Computed values

| Compound | Space group | Case | Theory | Remark | Result | experiment |
|---|---|---|---|---|---|---|
| pyrochlore ytterbium titanate | - | - | RPBE | - | isotropic shear modulus 85.5 GPa; polycrystalline elastic modulus E 217 GPa; ν_iso 0.271; elastic constant C11 289 GPa; elastic constant C12 92.6 GPa; elastic constant C13 92.6 GPa | - |
| Bi2Hg3S2Cl8 | No. 12 | - | optB88-vdW | - | heat of formation -0.88 eV per atom | - |
| arsenic triiodide | No. 148 | - | r²SCANh | - | unit-cell parameter a 7.393 Å; c 22.077 Å | a = 7.19, c = 21.36 Å (trigonal, D0_5 type) |
| rock-salt europium telluride | No. 225 | - | DFT-r2SCAN | - | cell volume per atom 35.3 Å^3/atom | volume = 35.68 Å³/atom (diffraction) |
| CuCrO2 | R-3m | - | rVV10 | - | cell volume per atom 11.2 Å^3/atom | volume = 10.91 Å³/atom (diffraction) |
| 2H-zinc sulfide | - | - | PBE0 | - | calculated VBM–CBM gap 4.03 eV | band gap = 3.91 eV (2H, 2 K, gap at Gamma) |
| indium fluoride | No. 167 | r2SCAN-optimized structure | HISS | - | calculated smallest direct gap 7.63 eV | band gap = 8.2 eV |
| B2 YMg | Pm-3m | - | RPBE | - | elastic constant C33 51.7 GPa; elastic constant C44 37.6 GPa; elastic constant C66 37.6 GPa | C44 = 39 GPa |
| Sm2Ti2O5S2 | No. 139 | r2SCAN-optimized structure | LC-ωPBE | 4f levels left out | calculated smallest direct gap 6.88 eV | band gap = 2.0 eV |
| Rb2CuVS4 | No. 70 | r2SCAN+rVV10 optimized structure | G0W0 from PBE | - | calculated smallest direct gap 2.81 eV | - |
| Fe7C3 | Pnma | - | RPBE | - | unit-cell parameter a 4.552 Å; cell parameter along the b axis 6.909 Å; c 11.825 Å | a = 4.537, b = 6.892, c = 11.913 Å (diffraction, on the paper's own axes) |
| orthorhombic CuFe2S3 | - | - | DFT-r2SCAN | - | isotropic shear modulus 25.4 GPa; polycrystalline elastic modulus E 67.9 GPa; ν_iso 0.338; elastic constant C11 113 GPa; elastic constant C12 46.0 GPa; elastic constant C13 48.3 GPa | - |
| EuIr2Si2 | No. 139 | - | DFT-r2SCAN | - | Eu spin magnetic moment ms 6.67 μ_B | - |
| barium pentatitanate | No. 14 | - | RPBE | - | calculated VBM–CBM gap 2.79 eV | - |
| NbI5 | P-1 | - | DFT-PBEsol | - | cell volume per atom 37.2 Å^3/atom | volume = 37.95 Å³/atom (diffraction) |
| BaAg2SnS4 | No. 23 | - | PBE0 | - | cell volume per atom 25.6 Å^3/atom | volume = 24.78 Å³/atom (diffraction) |
| cobalt tantalate | No. 136 | - | BLYP | - | unit-cell parameter a 4.842 Å; c 9.238 Å | a = 4.737, c = 9.176 Å (trirutile, 300 K, powder XRD Rietveld refinement) |
| C14 Laves phase TiCr2 | - | - | LAK | - | unit-cell parameter a 5.208 Å; c 8.047 Å | a = 4.932, c = 7.961 Å (MgZn2 type (C14), high-temperature phase) |
| stibnite antimony trisulfide | - | - | HSE06, corrected for spin-orbit coupling | - | heat of formation -0.25 eV per atom | formation enthalpy = -141.8 kJ/mol (298 K) |
| Gd211 | No. 62 | - | r²SCANh | - | Gd spin magnetic moment ms 6.89 μ_B; Cu spin magnetic moment ms 0.68 μ_B | - |
| 3C-silicon carbide | No. 216 | - | revPBE | - | isotropic shear modulus 184 GPa; polycrystalline elastic modulus E 425 GPa; ν_iso 0.158; elastic constant C11 376 GPa; elastic constant C12 123 GPa; elastic constant C13 123 GPa | shear modulus = 191 GPa (β), Young's modulus = 430 GPa (β, cubic), Poisson's ratio = 0.19 (β), C11 = 390 GPa (cubic), C12 = 142 GPa (cubic) |
| europium hexaboride | No. 221 | - | PBE+D3 | - | elastic constant C33 456 GPa; elastic constant C44 66.1 GPa; elastic constant C66 66.1 GPa | C44 = 60 GPa (single crystal, 200 K, ultrasonic) |
| scheelite-type lead molybdate | - | - | HSE06+D3 | D3 may have made this false; the highest of several in any direction | long-wavelength LO phonon frequency ωLO 930 cm-1 | - |
| α-cesium antimony chloride | No. 150 | - | DFT-PBE | - | heat of formation -1.48 eV per atom | - |